rhombohedral InBP₂ (R3m) was studied in MACE-MPA-0 (machine-learned potential), where its modulus of rigidity (Hill average) equals 22.46 GPa, its Hill Young's modulus EH equals 61.01 GPa, its C11 equals 84.30 GPa, its C12 equals 42.13 GPa, its C13 equals 76.16 GPa and its C33 equals 180.0 GPa.
orthorhombic ordered PbS₀.₂Se₀.₈ (Immm) was studied in DFT-PBE, where its modulus of rigidity (Hill average) equals 27.65 GPa, its Hill Young's modulus EH equals 69.55 GPa, its polycrystalline Poisson's ratio ν (Hill average) equals 0.258, its vL (polycrystal) equals 3.295 km s⁻¹ and its S-wave velocity of the polycrystalline material equals 1.883 km s⁻¹.
monoclinic RuNiSi₂ (P2₁) was studied in DFT-PBEsol (remark: doubtful), where its modulus of rigidity (Hill average) equals 104.2 GPa, its Hill Young's modulus EH equals 272.2 GPa, its polycrystalline Poisson's ratio ν (Hill average) equals 0.306, its vL (polycrystal) equals 7.045 km s⁻¹, its S-wave velocity of the polycrystalline material equals 3.727 km s⁻¹ and its θD^el equals 542.6 K.
Within GFN1-xTB (tight binding), Sn3SiGe4 (P-43m) is found to have a modulus of rigidity (Hill average) of 23.70 GPa, a Hill Young's modulus EH of 63.75 GPa and a ΔE_mix vs. F4̄3m SiGe and F4̄3m SnGe of -22.74 meV per atom.
Within SevenNet-l3i5 (machine-learned potential), rhombohedral Mg₂TiGeO₆ (R3) is found to have a modulus of rigidity (Hill average) of 79.64 GPa, a Hill Young's modulus EH of 205.8 GPa, a max. Γ phonon freq. (computed cell) of 676.2 cm-1, a polycrystalline Poisson's ratio ν (Hill average) of 0.292, a vL (polycrystal) of 7.975 km s⁻¹ and a S-wave velocity of the polycrystalline material of 4.323 km s⁻¹.
monoclinic Sc₅GaN₆ (C2/m) was studied in PET-MAD-S 1.6+D3(BJ) (machine-learned potential), where its modulus of rigidity (Hill average) equals 156.8 GPa and its Hill Young's modulus EH equals 376.8 GPa.
rhombohedral Cd₂Hg₂SeTe₃ (R3m) was studied in Stillinger-Weber (force field), where its modulus of rigidity (Hill average) equals 18.15 GPa, its Hill Young's modulus EH equals 47.94 GPa, its C11 equals 71.36 GPa, its C12 equals 32.89 GPa, its C13 equals 29.79 GPa and its C33 equals 73.15 GPa.
Within MACE-MPA-0 (machine-learned potential), Ta3NbCr8 (P3m1) is found to have a modulus of rigidity (Hill average) of 75.54 GPa, a Hill Young's modulus EH of 203.0 GPa, a max. Γ phonon freq. (computed cell) of 260.5 cm-1, a ΔE_mix vs. P63/mmc TaCr₂ and P63/mmc NbCr₂ of 1.821 meV per atom, a polycrystalline Poisson's ratio ν (Hill average) of 0.344 and a vL (polycrystal) of 5.524 km s⁻¹.
tetragonal LaGe₂TaO₈ (I4̄m2) was studied in r²SCAN+D3(BJ)-ATM, where its modulus of rigidity (Hill average) equals 68.24 GPa, its Hill Young's modulus EH equals 182.8 GPa, its C11 equals 336.5 GPa, its C12 equals 61.08 GPa, its C13 equals 128.1 GPa and its C33 equals 431.1 GPa.
orthorhombic ZrSc₅GaTe₂ (Amm2) was studied in PET-OMat-S (machine-learned potential), where its modulus of rigidity (Hill average) equals 39.54 GPa, its Hill Young's modulus EH equals 100.7 GPa, its max. Γ phonon freq. (computed cell) equals 258.9 cm-1, its ΔE_mix vs. P6̄2m Sc₆GaTe₂ and P6̄2m Zr₆GaTe₂ equals -3.637 meV per atom, its polycrystalline Poisson's ratio ν (Hill average) equals 0.273 and its vL (polycrystal) equals 4.920 km s⁻¹.
tetragonal ZrTaC₂ (P4/mmm) was studied in DFT-PBEsol, where its modulus of rigidity (Hill average) equals 207.9 GPa, its Hill Young's modulus EH equals 503.1 GPa, its polycrystalline Poisson's ratio ν (Hill average) equals 0.209, its vL (polycrystal) equals 7.353 km s⁻¹, its S-wave velocity of the polycrystalline material equals 4.457 km s⁻¹ and its θD^el equals 645.1 K.
Within SevenNet-0 (machine-learned potential), monoclinic ordered Sn₀.₇₅Ge₀.₂₅F₂ (C2) is found to have a modulus of rigidity (Hill average) of 5.39 GPa, a Hill Young's modulus EH of 12.88 GPa, a max. Γ phonon freq. (computed cell) of 473.5 cm-1, a ΔE_mix vs. P41212 SnF₂ and P41212 GeF₂ of -4.393 meV per atom, a polycrystalline Poisson's ratio ν (Hill average) of 0.195 and a vL (polycrystal) of 1.835 km s⁻¹.
Experimentally, HgSe (F-43m) has a shear modulus of 14.8 GPa (isotropic average of measured elastic constants), a C11 of 62.2 GPa (zinc blende, 292 K, ultrasound), a C12 of 44 GPa (300 K), a C44 of 22.7 GPa (zinc blende, 292 K, ultrasound) and a Poisson's ratio of 0.361 (isotropic average of measured elastic constants). Within DFT-PBEsol, zinc blende mercury selenide (F4̄3m) (remark: doubtful) is found to have a modulus of rigidity (Hill average) of 12.13 GPa, a Hill Young's modulus EH of 33.74 GPa, a C11 of 59.28 GPa, a C12 of 47.94 GPa, a C44 of 20.05 GPa and a polycrystalline Poisson's ratio ν (Hill average) of 0.391.
Within MACE-MPA-0 (machine-learned potential), rhombohedral In₂ScGaO₆ (R3) is found to have a modulus of rigidity (Hill average) of 70.48 GPa, a Hill Young's modulus EH of 184.9 GPa, a max. Γ phonon freq. (computed cell) of 612.4 cm-1, a ΔE_mix vs. R3c InScO₃ and R3c InGaO₃ of 8.342 meV per atom, a polycrystalline Poisson's ratio ν (Hill average) of 0.312 and a vL (polycrystal) of 6.510 km s⁻¹.
Within PET-OMat-S (machine-learned potential), tetragonal Cs₂SnBr₅Cl (I4mm) is found to have a modulus of rigidity (Hill average) of 3.83 GPa, a Hill Young's modulus EH of 9.90 GPa, a max. Γ phonon freq. (computed cell) of 256.6 cm-1, a ΔE_mix vs. Fm3̄m Cs₂SnCl₆ and Fm3̄m Cs₂SnBr₆ of 1.619 meV per atom, a polycrystalline Poisson's ratio ν (Hill average) of 0.291 and a vL (polycrystal) of 1.834 km s⁻¹.
Within MACE-MPA-0 (machine-learned potential), TiMoN (I-4m2) is found to have a modulus of rigidity (Hill average) of 82.47 GPa, a Hill Young's modulus EH of 217.6 GPa, a C11 of 439.4 GPa, a C12 of 173.5 GPa, a C13 of 163.3 GPa and a C33 of 173.7 GPa.